PBEsol run on cubic WPtGe2 [Fm-3m] finished: density of states N(E) averaged over approximately E_F ± 0.2 eV = 0.265 states/eV per atom, mean magnitude of the group velocity on the Fermi surface = 6.614 10⁵ m/s, arithmetic mean of the Voigt and Reuss shear moduli = 77.56 GPa, Young's modulus (Voigt–Reuss–Hill average) = 206.5 GPa, C11 = 352.8 GPa, C12 = 128.9 GPa
r2SCAN run on ZnPt [P-6m2] finished: density of states N(E) averaged over approximately E_F ± 0.2 eV = 0.436 states/eV per atom, mean magnitude of the group velocity on the Fermi surface = 8.048 10⁵ m/s, Drude plasma energy ħω_p averaged over directions = 7.837 eV, bare in-plane plasma frequency ω_p,ab = 7.152 eV, bare c-axis plasma frequency ω_p,c = 9.052 eV, ⟨ρλ⟩ (orientational average) = 7.714 10⁻¹⁶ Ω m²
PBEsol run on hexagonal YGa2 [P6/mmm] finished: density of states N(E) averaged over approximately E_F ± 0.2 eV = 0.412 states/eV per atom, mean magnitude of the group velocity on the Fermi surface = 6.383 10⁵ m/s, Drude plasma energy ħω_p averaged over directions = 4.903 eV, bare in-plane plasma frequency ω_p,ab = 5.166 eV, bare c-axis plasma frequency ω_p,c = 4.330 eV, ⟨ρλ⟩ (orientational average) = 14.23 10⁻¹⁶ Ω m²
PBEsol run on cubic platinum [Fm-3m], pressure: 1.5 GPa finished: density of states N(E) averaged over approximately E_F ± 0.2 eV = 1.783 states/eV per atom, mean magnitude of the group velocity on the Fermi surface = 4.369 10⁵ m/s, Drude plasma energy ħω_p averaged over directions = 8.934 eV, ⟨ρλ⟩ (orientational average) = 3.439 10⁻¹⁶ Ω m² [expt.: Pt (Fm-3m) at ambient pressure: plasma energy = 5.15 eV (Drude fit by eye to infrared optical constants)]